DFT results

Formula; Space group; Case; Method; Remark; Result; experiment
K2RuCl3Br3; R3m, no. 160; (0001) biaxial strain, ε = +3%; DFT-PBE; -; average volume per atom 31.1 Å³/atom; -
GeBiSbS4; -; sheet; DFT (LDA); doubtful; ionization potential (IP) 5.94 eV; -
InGaAlN3; Cm, no. 8; -; PBE0@PBE; -; theoretical band gap Eg 3.05 eV; -
Mn3Co2Ni; P4/mmm, no. 123; (001) biaxial strain, ε = -1.6%; MEAM (force field); -; average volume per atom 11.4 Å³/atom; -
Hf2CN; C2/m, no. 12; C2/m-ordered; optB88-vdW; doubtful: it includes the strain energy of another functional's geometry; E_form -1.40 eV/atom; -
HfZr3S2Se6; Pm, no. 6; uniaxial strain ∥ [010]: +1.5%; PBE+D3(BJ); -; average volume per atom 24.0 Å³/atom; -
YAl2; Fd-3m; -1% biaxial strain in the (001) plane; PW91; -; "D(E) averaged from about 0.2 eV below to about 0.2 eV above EF 0.588 states/eV per atom; ΔE vs. the undeformed cell 2.542 meV per atom; average in-plane stress (σxx + σyy)/2 (tensile > 0) -1.998 GPa"; -
La2YTaO7; Cmmm, no. 65; under an applied pressure of 7.5 GPa; HSE06@PBE; -; theoretical direct gap Eg,dir 4.707 eV; -
Pb3TeO6; Cmcm, no. 63; -; rev-vdW-DF2; -; "mass density 6.812 g cm⁻³; nearest-neighbor distance averaged over all atoms 2.077 Å; unit-cell edge length a 11.02 Å; b 12.43 Å; c-axis lattice parameter 6.018 Å; mean Te-site bond distance (CN = 4) 1.855 Å"; -
WTiO4; Cmmm, no. 65; uniaxial strain ∥ [001]: +3%; DFT-PBEsol; -; "longest W bond length in the first coordination shell 2.022 Å; average lateral strain -0.940 %"; -
SiGe; R-3m, no. 166; (0001) biaxial strain, ε = +1%; GFN1-xTB (tight binding); -; average volume per atom 23.5 Å³/atom; -
WMoAl10; P312; -1% biaxial strain in the (0001) plane; PET-OMAD-S (machine-learned potential); -; average volume per atom 14.9 Å³/atom; -
Ti4Ta3VC8; C2/m; -1.2% uniaxial strain along [001]; DFT-PBE; -; average volume per atom 10.4 Å³/atom; -
CdZn3S3Se; Pm; +1% biaxial strain in the (001) plane; DFT-PBEsol; -; "ΔE vs. the undeformed cell 1.335 meV per atom; average in-plane stress (σxx + σyy)/2 (tensile > 0) 1.136 GPa"; -
Pb3Si5C4; P3m1; at 12 GPa; DFT (LDA); -; D(E) averaged from about 0.4 eV below to about 0.4 eV above EF 0.198 states/eV per atom; -
Ru2Ir2Cu3Al7; P4mm, no. 99; -; DFT-PBE; -; E_form -0.57 eV/atom; -
BiRuFe2O6; R3, no. 146; under +3.6% shear between [0001] and [1-100]; CHGNet 0.3.0 (machine-learned potential); -; "ΔE vs. the undeformed cell 1.443 meV per atom; shear stress component 1.003 GPa"; -
GaIn3N4; Pm, no. 6; -; PET-OMAD-S (machine-learned potential); -; average volume per atom 14.4 Å³/atom; -
bcc Pt; -; -; DFT-PBE; -; "mass density 20.51 g cm⁻³; nearest-neighbor distance averaged over all atoms 2.738 Å; unit-cell edge length a 3.161 Å; shortest Pt nearest-neighbor distance 2.738 Å"; Pt (native platinum, Fm-3m): density = 21.45 g/cm³
Sc3In2N5; I4/mmm, no. 139; -; SevenNet-0 (machine-learned potential); -; average volume per atom 12.1 Å³/atom; -
LiNi3Cu3Sn; Amm2, no. 38; -; MACE-MPA-0 (machine-learned potential); -; E_form -0.06 eV/atom; -
Ca2NH; P-3m1, no. 164; -; DFT-HSE06; -; theoretical band gap Eg 2.59 eV; -
CuBiSCl2; Cmcm, no. 63; -; DFT-r2SCAN; -; CBM effective mass 0.46 m_0; -
Ta2Si3C5; I-4m2, no. 119; (001) biaxial strain, ε = +1.6%; DFT-PBEsol; -; strain along the (001) plane normal -1.589 %; -
Cd2Zn2SeSTe2; P3m1, no. 156; -; HSE06@PBE; -; theoretical band gap Eg 1.50 eV; -
TaSbO5; I4mm, no. 107; -; PBE0@PBE; -; theoretical direct gap Eg,dir 4.437 eV; -
CoAgAl2; P4/mmm, no. 123; (001) biaxial strain, ε = -1%; WC; -; "D(E) averaged from about 0.2 eV below to about 0.2 eV above EF 0.342 states/eV per atom; spin polarization P close to the Fermi level 12.45 %; largest local spin magnetic moment μ_spin 0.486 μB"; -
TiCu; P-6m2, no. 187; -; SevenNet-l3i5 (machine-learned potential); -; average volume per atom 14.9 Å³/atom; TiCu (P4/mmm): volume = 14.08 Å³/atom (diffraction)
MgSiAs2; Pna21, no. 33; -; DFT-PBE; -; "mass density 3.471 g cm⁻³; nearest-neighbor distance averaged over all atoms 2.434 Å; unit-cell edge length a 6.924 Å; b 8.377 Å; c-axis lattice parameter 6.671 Å; mean As-site bond distance (CN = 2) 2.386 Å"; -
AuCu3-type ScIn3; Pm-3m; -; DFT (LDA); -; "Hill-averaged Poisson ratio 0.315; isotropic aggregate VP 3.917 km s⁻¹; transverse elastic wave velocity in the polycrystal 2.037 km s⁻¹; Debye temperature (elastic) 244.8 K"; -
hcp Co; -; starting from the P-3m1 structure; DFT-PBE; -; "mass density 9.071 g cm⁻³; nearest-neighbor distance averaged over all atoms 2.472 Å; unit-cell edge length a 2.488 Å; c-axis lattice parameter 4.024 Å; shortest Co nearest-neighbor distance 2.472 Å"; density = 8.9 g/cm³ (α, hcp, 293 K), a = 2.51, c = 4.1 Å (α, hcp)
Li2InSi; P63/mmc; at 2 GPa; DFT-r2SCAN; -; D(E) averaged from about 0.2 eV below to about 0.2 eV above EF 0.405 states/eV per atom; -